Calculated properties

CsSeO4 (I41/amd, #141) by DFT-PBEsol -> a-axis lattice constant 5.714 Å, lattice constant c 14.60 Å, theoretical density 3.846 g/cc, mean nearest-neighbor separation 1.897 Å, average distance between Se and its 4 nearest neighbours 1.658 Å
ordered TaGe0.5Si1.5 (Amm2, #38) by DFT-PBEsol -> a-axis lattice constant 4.645 Å, b 4.646 Å, lattice constant c 8.221 Å, theoretical density 9.711 g/cc, mean nearest-neighbor separation 2.686 Å, closest atom–atom distance 2.681 Å
ZrSeTe (P-3m1), As substituting for Se, 1 in 8 by PBE+D3(BJ) -> a-axis lattice constant 3.810 Å, lattice constant c 12.56 Å, avg. dopant–NN distance (3 neighbors) 2.638 Å, relative change in mean atomic volume -0.609 %
marcasite-type CrSb2, Si_Sb defect, 1 out of 16 by DFT-PBE (remark: not the ground state) -> a-axis lattice constant 6.032 Å, b 6.878 Å, lattice constant c 3.335 Å, avg. dopant–NN distance (4 neighbors) 2.608 Å, relative change in mean atomic volume -2.736 %
iridium palladium germanide (IrPdGe) (P4/nmm, #129), Co_Pd defect, 1 out of 8 by DFT-PBEsol -> a-axis lattice constant 3.864 Å, lattice constant c 6.149 Å, d_avg (doped site to nearest atom) 2.452 Å, relative change in mean atomic volume -0.397 %
hafnium tantalum niobium carbide (HfTaNbC3) (Imm2, #44) by DFT-r2SCAN -> a-axis lattice constant 3.197 Å, b 4.524 Å, lattice constant c 9.592 Å
ordered GaP0.5As0.5 (P3m1, #156) by DFT-PBEsol -> a-axis lattice constant 3.909 Å, lattice constant c 6.447 Å
platinum nickel silicide (PtNiSi2) (P4mm, #99), Fe_Pt defect, 1 out of 8 by DFT-r2SCAN -> a-axis lattice constant 3.262 Å, lattice constant c 4.817 Å, avg. dopant–NN distance (6 neighbors) 2.333 Å, relative change in mean atomic volume -1.962 %
tantalum niobium oxide (TaNbO5) (P1, #1), vanadium-on-Ta substitution (site 3 of 3), 1 out of 6 by DFT-r2SCAN -> a-axis lattice constant 6.902 Å, b 7.154 Å, lattice constant c 7.228 Å, avg. dopant–NN distance (5 neighbors) 1.822 Å, relative change in mean atomic volume -2.277 %
hafnium zirconium titanium nitride (HfZrTiN3) (Imm2, #44) by DFT-PBE -> a-axis lattice constant 3.169 Å, b 4.487 Å, lattice constant c 9.497 Å, theoretical density 8.845 g/cc, mean nearest-neighbor separation 2.212 Å, closest atom–atom distance 2.203 Å
ordered Sc0.5In0.5N (Pmmn, #59) by DFT (LDA) -> a-axis lattice constant 3.221 Å, b 4.534 Å, lattice constant c 6.355 Å, theoretical density 6.720 g/cc, mean nearest-neighbor separation 2.222 Å, average distance between In and its 6 nearest neighbours 2.294 Å
β-GaSe by PBE+D3(BJ) -> a-axis lattice constant 3.776 Å, lattice constant c 15.96 Å, theoretical density 5.009 g/cc, mean nearest-neighbor separation 2.466 Å, mean interlayer d-spacing 7.981 Å; vs expt.: a = 3.755, c = 15.94 Å (hexagonal), density = 5.03 g/cm³ (hexagonal)
ordered GeS0.25Se0.75, isolated sheet by DFT-PBEsol -> a-axis lattice constant 3.899 Å, b 8.074 Å, out-of-plane distance between the outermost atoms 2.670 Å
Fe3Ni2 (R-3m) by DFT-PBE -> a-axis lattice constant 4.040 Å, lattice constant c 12.34 Å, theoretical density 8.134 g/cc, mean nearest-neighbor separation 2.446 Å, closest atom–atom distance 2.437 Å
Co, (0001) film, about 8 Å thick by DFT-PBEsol -> a-axis lattice constant 2.464 Å, mean nearest-neighbor separation 2.382 Å, out-of-plane distance between the outermost atoms 5.855 Å
ordered AlAs0.5Sb0.5 (Cm, #8), Ge_Al defect (site 5 of 6), with 16.7% germanium by DFT-PBE -> a-axis lattice constant 22.44 Å, b 4.220 Å, lattice constant c 7.286 Å, avg. dopant–NN distance (4 neighbors) 2.697 Å, relative change in mean atomic volume 1.454 %
ordered Si0.5Ge0.25Sn0.25 (P-6m2, #187) by DFT-PBEsol -> a-axis lattice constant 4.050 Å, lattice constant c 13.45 Å
ordered Mg0.5Zn0.5O (R-3m, #166) by DFT-r2SCAN -> a-axis lattice constant 3.001 Å, lattice constant c 14.63 Å, theoretical density 5.315 g/cc, mean nearest-neighbor separation 2.107 Å, closest atom–atom distance 2.096 Å
alpha-InCuSe2, P_Se defect, 1 out of 16 by DFT-PBEsol -> a-axis lattice constant 5.731 Å, lattice constant c 11.64 Å, avg. dopant–NN distance (4 neighbors) 2.357 Å, relative change in mean atomic volume -1.071 %
cubic Laves phase Ni2Hf by DFT-PBEsol -> a-axis lattice constant 6.834 Å; vs expt.: a = 6.906 Å (diffraction)
indium gallium aluminum oxide (InGa2AlO6) (Cm, #8), Si_Ga defect (site 1 of 2), 1 out of 6 by DFT-PBEsol -> a-axis lattice constant 12.50 Å, b 3.071 Å, lattice constant c 5.944 Å, avg. dopant–NN distance (4 neighbors) 1.665 Å, relative change in mean atomic volume 0.337 %
δ′-NbN (P63/mmc) by DFT-PBE -> a-axis lattice constant 2.982 Å, lattice constant c 5.566 Å, theoretical density 8.282 g/cc, mean nearest-neighbor separation 2.214 Å, closest atom–atom distance 2.214 Å; vs expt.: a = 2.968, c = 5.548 Å (hexagonal); NbN (phase not stated): density = 8470 kg/m³
yttrium copper arsenide (YCuAs2) (P4/nmm, #129), P_As defect (4-fold site), 1 out of 16 by DFT-r2SCAN -> a-axis lattice constant 3.873 Å, lattice constant c 9.923 Å, avg. dopant–NN distance (4 neighbors) 2.394 Å, relative change in mean atomic volume -0.643 %
HfSSe (Pm, #6) by PBE+D3(BJ) -> a-axis lattice constant 6.325 Å, b 3.659 Å, lattice constant c 11.88 Å